First-principles data

When Sc3ZnC4 in Immm, #71 is calculated with DFT (r2SCAN), the formation energy is -0.45 eV per atom.

We ran r²SCAN+U on K2Fe3O6 in C2/m, #12 and found that its net magnetic moment is 0.00 μB per atom.

When ScMgOsSn in F-43m is calculated with DFT (r2SCAN), the density is 8.70 g/cm³, the energy above competing phases is 295 meV/atom, the cohesive energy is 4.41 eV/atom and the states at Fermi level is 0.49 per eV per atom.

We ran r²SCAN+U on HgFePt2O6 in Cmmm and found that its net magnetic moment is 0.00 μB per atom.

When cubic BaNbO3 is calculated with DFT (r2SCAN), the density is 6.70 g/cm³, the energy above competing phases is -21 meV/atom and the cohesive energy is 6.51 eV/atom.

When CsNiVF6 in Imma, #74 is calculated with r²SCAN+U, the formation energy is -2.94 eV per atom.

When CaMgTe2 in P4/nmm is calculated with r²SCAN+rVV10, the density is 4.56 g/cm³ and the cohesive energy is 3.69 eV/atom.

When Zr3ZnN in Cmcm, #63 is calculated with DFT (r2SCAN), the bulk modulus is 141 GPa.

When TmBi2O4I in P4/mmm, #123 is calculated with r²SCAN+rVV10, the density is 9.01 g/cm³ and the energy above competing phases is -48 meV/atom.

As measured, PbF4 (I4/mmm) has a formation enthalpy of -225.1 kcal/mol, or -1.952 eV/atom (single crystal, 298 K). When PbF4 in I4/mmm is calculated with DFT (r2SCAN), the formation energy is -2.04 eV per atom.

When LiClO4·H2O in P1, #1 is calculated with DD-RSH-CAM, the calculated band gap is 11.99 eV.

We ran DFT (r2SCAN) on Ba3GaGeH5 in R3m, #160 and found that its electronic permittivity by r2SCAN is 7.92.

Experimentally, Nd2O3 (α) has a formation enthalpy of -1807.9 kJ/mol (298 K). When B-type neodymium oxide is calculated with DFT (r2SCAN), the formation energy is -3.63 eV per atom.

We ran HSEsol on Na2GaAlTe4 in I-42m, #121 and found that its calculated band gap is 1.33 eV.

When TiReFeAl in F-43m, #216 is calculated with DFT (r2SCAN), the density is 9.41 g/cm³, the energy above competing phases is 164 meV/atom, the cohesive energy is 5.36 eV/atom and the states at Fermi level is 0.94 per eV per atom.

When Ba2SrI5Br in Pm, #6 is calculated with r²SCAN+rVV10, the formation energy is -2.12 eV per atom.

We ran DFT (r2SCAN) on double perovskite lanthanum cobalt manganite in P21/c, #14 and found that its formation energy is -2.83 eV per atom.

Measurements on KMgSb (P4/nmm) find a volume of 31.65 Å³/atom (diffraction). We ran r²SCAN+rVV10 on KMgSb in P4/nmm, #129 and found that its volume is 31.4 Å³ per atom.

Experimentally, BiSBr (Pnma) has a smallest direct gap of 2.25 eV (nanostructure, optical absorption). We ran hybrid DFT (HSE06) on demicheleite-(Br) (bismuth sulfobromide) and found that its calculated least direct gap is 2.82 eV.

In the lab, FeAsSe (arsenopyrite type, P21/c) shows a density of 7.24 g/cm³ (298 K, X-ray density). We ran DFT (r2SCAN) on FeAsSe in P2/m and found that its density is 7.17 g/cm³, its cohesive energy is 3.55 eV/atom and its states at Fermi level is 0.141 per eV per atom.

When Tb2AgTl in P4/mmm is calculated with DFT (r2SCAN), the formation energy is -0.41 eV per atom.

When LaCu7O12 in Im-3 is calculated with DFT (r2SCAN), the net magnetic moment is 0.00 μB per atom.

In the lab, LiH4BO4 (Pbca) shows a volume of 7.80 Å³/atom (diffraction). We ran DFT (r2SCAN) on lithium metaborate dihydrate in I-4, #82 and found that its volume is 7.7 Å³ per atom.

When RbPt4P in P4/mmm, #123 is calculated with DFT (r2SCAN), the density is 11.55 g/cm³, the energy above competing phases is 100 meV/atom, the cohesive energy is 4.69 eV/atom and the states at Fermi level is 0.21 per eV per atom.